| Formula | Space group | Case | experiment | Method | Remark | Result |
|---|---|---|---|---|---|---|
| MgCd2Se2S | P21 | - | - | MACE-MPA-0 (machine-learned potential) | - | transverse speed of sound in a polycrystal 1.864 km/s; elastic Debye temperature 205.8 K |
| CoNiSi2 | No. 26 | (010) facet, 5.7 Å slab | - | rev-vdW-DF2 | doubtful: it includes the strain energy of another functional's geometry | surface energy 3.27 J/m² |
| Ni3Sn2Sb2 | C2/m | (001) surface, 15.1 Å film | - | SevenNet-l3i5 (machine-learned potential) | - | surface energy 0.53 J/m² |
| TeSe5 | C2 | (100) surface, 10.5 Å film | - | PBE0@PBE | - | computed band gap 1.96 eV |
| CaPdBr6 | R-3 | Pt substituting for Pd, 1 in 4 | - | DFT-HSE06 | - | computed widest gap near the Fermi level 1.614 eV; computed gap between filled and empty levels 1.614 eV |
| Cd3SSeTe | Imm2 | (100) surface, 4.4 Å film | - | HSE06@PBE | - | ionization potential 5.88 eV |
| copper germanium selenide | No. 9 | (010) facet, 5.9 Å slab | - | DFT-PBEsol | - | work function 5.35 eV |
| 1T-Li2MnO2 | - | - | - | DFT-PBEsol | - | energy of formation -1.62 eV per atom |
| PdNiSi4 | No. 166 | neutral Ni antisite on the Si site (10-fold site), supercell size: 24 atoms | - | DFT-PBEsol | - | density of states within about 0.4 eV of the Fermi level 0.303 states/eV per atom |
| ordered Mg0.75Zn0.25O | No. 25 | Cl incorporated on the O sublattice (site 3 of 4), 1 of 16 replaced | - | LAK | doubtful: it includes the strain energy of another functional's geometry | substitution energy 5.33 eV |
| Fe2GaN | No. 4 | (100) facet, 8.1 Å slab | - | PET-OMat-S (machine-learned potential) | - | surface energy 0.65 J/m² |
| Sc4Co7Ge6 | No. 229 | neutral Sc antisite on the Co site (6-fold site), supercell size: 34 atoms | - | DFT-r2SCAN | - | density of states within about 0.4 eV of the Fermi level 0.615 states/eV per atom |
| silver indium selenide | No. 129 | (100) facet, 3.9 Å slab | - | DFT-PBE | - | density of states within about 0.2 eV of the Fermi level 0.228 states/eV per atom |
| PtPdSi2 | No. 31 | (010) facet, 5.5 Å slab | - | MACE-MPA-0 (machine-learned potential) | - | surface energy 1.46 J/m² |
| PdTe2 | C2/m | - | PdTe2 (P-3m1): band gap 0 eV (a metal, no gap) | WC | - | computed band gap 0.00 eV |
| zinc tin arsenide | No. 160 | neutral Zn vacancy defect, supercell size: 28 atoms | - | DFT-r2SCAN | - | density of states within about 0.4 eV of the Fermi level 0.204 states/eV per atom |
| Mg3Zn2CdTe6 | No. 157 | (10-10) facet, 20.1 Å slab | - | DFT-r2SCAN | - | electron affinity 3.55 eV |
| GaAlB2N4 | No. 156 | - | - | MACE-MPA-0 (machine-learned potential) | - | volume 8.5 Å³ per atom |
| Sc2Au2SnGe | P-4m2 | - | - | DFT-r2SCAN | - | volume 21.4 Å³ per atom |
| KNaSb2O6 | R3 | - | - | RPBE | - | shear modulus (Hill average) 23.89 GPa; Young's modulus (Hill average) 57.78 GPa; highest zone-centre vibration of the computed cell 600.0 cm⁻¹; energy of mixing from NaSbO3 and KSbO3 in the R-3 structure 10.28 meV/atom; Poisson's ratio (Hill average) 0.209; longitudinal speed of sound in a polycrystal 4.012 km/s |
| MnBiSbTe4 | - | 2D form | - | DFT-PBEsol | - | electron affinity 4.13 eV |
| C40 niobium disilicide | - | (0001) facet, 10.9 Å slab | - | revPBE | - | density of states within about 0.2 eV of the Fermi level 0.757 states/eV per atom |
| CoNi3Si8 | No. 65 | neutral Ni vacancy defect (site 1 of 2), supercell size: 24 atoms | - | DFT-PBE | - | density of states within about 0.4 eV of the Fermi level 0.271 states/eV per atom |
| chalcopyrite AGSe | - | (110) facet, 4.2 Å slab | - | vdW-DF-C09 | - | electron affinity 3.89 eV |